{"formula": "O4 Si1 Sn1", "sg": "I-4", "xc": "LAK", "remark": "doubtful", "directional harmonic mean hole mass ⟨1/m_h*⟩⁻¹ [m₀]": 4.735}
{"formula": "Cl1 F1 Li2", "sg": "P4/mmm", "xc": "PET-OMAD-S (machine-learned potential)", "remark": "doubtful: the cell and its end members may not have kept one structure", "E_mix (ref. LiF and LiCl, both Fm-3m) [meV atom⁻¹]": 170.5}
{"formula": "zinc-blende BeS", "case": "at 12 GPa", "expt.": "BeS (F-43m) at ambient pressure: band gap 5.5 eV", "xc": "DFT (r2SCAN)", "calculated energy gap [eV]": 3.33}
{"formula": "Ru2MoNi", "sg": "P-6m2", "xc": "PET-OMAD-S (machine-learned potential)", "c44 [GPa]": 95.32, "Poisson's ratio (Voigt–Reuss–Hill average)": 0.328, "polycrystalline longitudinal sound velocity [km s⁻¹]": 6.090, "transverse elastic wave velocity in the polycrystal [km s⁻¹]": 3.083, "θ_D^el [K]": 435.2}
{"formula": "B6 Ta1 V2", "sg": "R-3m", "xc": "PET-OMAD-S (machine-learned potential)", "bulk modulus B_0 [GPa]": 262}
{"formula": "CrB-type VB", "sg": "Cmcm", "expt.": "density 5.6 g/cm³ (orthorhombic, theoretical density), a = 3.1, b = 8.17, c = 2.98 Å (diffraction, on the paper's own axes)", "xc": "DFT (PBEsol)", "volumetric mass density [g/cm^3]": 5.792, "average nearest-neighbor distance ⟨d_NN⟩ [Å]": 1.998, "cell length a [Å]": 3.015, "b-axis length [Å]": 7.971, "c-axis lattice parameter [Å]": 2.947, "mean distance between the vanadium site and the 7 closest atoms [Å]": 2.239}
{"formula": "C1 Hf1 N2 Zr2", "sg": "I4/mmm", "case": "on the lattice of Ti2HfCN2", "xc": "DFT (PBEsol)", "calculated energy gap [eV]": 0.00}
{"formula": "marcasite-type RuAs2", "sg": "Pnnm", "expt.": "volume 16.61 Å³/atom (diffraction)", "xc": "PET-MAD-S 1.6 (machine-learned potential)", "atomic volume [A^3/atom]": 16.9}